Si2GeSn (Cm), +5.4% shear strain between [010] and [100]
functional: DFT-PBEsol
theoretical band gap: 0.00 eV

monoclinic Sn₂SSe (Cm)
functional: DFT-HSE06
theoretical band gap: 1.01 eV

orthorhombic CuNaO (Cmme), cell parameters taken from AgCuO
functional: HSEsol
theoretical band gap: 2.80 eV

cubic Li₆NBr₃ (Fm3̄m)
functional: DFT-PBE
theoretical band gap: 2.22 eV

tetragonal LiH₂N (P4̄2₁m)
functional: DFT (LDA)
theoretical band gap: 3.76 eV

cubic WO₃ (tungstic oxide) (Pm3̄m), uniaxial strain ∥ [110]: -1%
functional: B3LYP
theoretical band gap: 1.99 eV
observed: unstrained WO3 (phase not stated): band gap = 2.8 eV (indirect, approximate)

Zn2SiGeP4 (Pc), +3.6% biaxial strain in the (010) plane
functional: HSE06@PBE
theoretical band gap: 1.50 eV

Sr2MgWO6 (I4/m), +2% biaxial strain in the (001) plane, other dimensions held
functional: HSE06@PBE
theoretical band gap: 4.75 eV
observed: unstrained Sr2MgWO6 (I4/m): optical gap = 3.6 eV (at room temperature, from the onset of optical absorption)

monoclinic SnGe₁₀Si (Pm), +2.25% [001]/[010] shear strain
functional: DFT (LDA)
theoretical band gap: 0.00 eV

orthorhombic MoW₂O₉ (Cmmm), uniaxial strain ∥ [010]: +2%
functional: DFT-PBE
theoretical band gap: 0.25 eV

rhombohedral Al₂TeSe (R3m)
functional: rVV10
theoretical band gap: 0.83 eV

trigonal AlInScN₃ (P3m1), (0001) biaxial strain, ε = -0.5%
functional: GW (G₀W₀@PBE)
theoretical band gap: 2.82 eV